First-principles data

Crystal  Symmetry  System  Functional  Remark  Result  lab value
WZrS3Se  P3m1  -  PBE+D3(BJ)  -  density of states within about 0.4 eV of the Fermi level 0.263 states/eV per atom  -
rhombohedral SbScS3  R3c  0.5 GPa  GGA-PBEsol  -  volume 22.7 Å³ per atom  -
hexagonal Cu2NiS3  P-6m2  cell parameters taken from Cu2NiSe3  GGA-PBE  -  density of states within about 0.4 eV of the Fermi level 0.691 states/eV per atom; spin polarisation near the Fermi level -32.51 %; largest spin moment on one atom 0.791 μB  -
orthorhombic MnS  Cmc21  -  r2SCAN0  -  magnetic moment 0.00 μB per atom  -
cubic Ti4Co7Ge6  Im-3m  -  SevenNet-0 (machine-learned potential)  -  volume 13.2 Å³ per atom  -
wurtzite InAs  P63mc  -  GGA-PBE  -  volume 29.6 Å³ per atom  InAs (F-43m): volume 27.79 Å³/atom (diffraction)
CsCl-type FeAl  -  +2.4% biaxial (001) strain at constant perpendicular cell length  CHGNet 0.3.0 (machine-learned potential)  without LO-TO splitting  highest zone-center phonon 242 cm⁻¹  -
orthorhombic SbSeI  Pnma  +1.2% equibiaxial strain in (100)  PBE+D3(BJ)  -  lattice constant a 8.548 Å; lattice constant b 4.156 Å; lattice constant c 10.53 Å; density 5.818 g/cm³; mean distance to the nearest neighbour 2.821 Å; shortest distance from Sb to its first shell of neighbours 2.651 Å  SbSeI (Pnma): a = 8.708, b = 4.131, c = 10.422 Å (on the paper's own axes); unstrained SbSeI (Pnma): density 5.88 g/cm³ (298 K, X-ray)
rhombohedral LiPt2S3  R-3m  -  GGA-PBEsol  -  formation energy -0.62 eV per atom  -
monoclinic WMo3S4Se4  Pm  +1% equibiaxial strain in (001)  GGA-PBE  -  calculated band gap 0.62 eV  -
orthorhombic GaAl2P3  C2221  -  GGA-PBEsol  -  density 2.946 g/cm³; mean distance to the nearest neighbour 2.363 Å; lattice constant a 5.460 Å; lattice constant b 16.38 Å; lattice constant c 5.462 Å  -
In2Ge2O7  Fd-3m  -0.5% biaxial strain in the (110) plane  r²SCAN  -  density 7.040 g/cm³; mean distance to the nearest neighbour 1.940 Å; shortest distance from In to its first shell of neighbours 2.102 Å; longest distance from In to its first shell of neighbours 2.107 Å; strain normal to the (110) plane 0.484 %  -